DFT results

Compound; Symmetry; System; Functional; Result; observed
Na3SbS3; R3c; at 4 GPa; PBEsol; change in volume -10.98 %; -
rhombohedral Bi2Se3; R-3m; -; LDA; volume 27.2 Å³ per atom; volume = 28.38 Å³/atom (diffraction)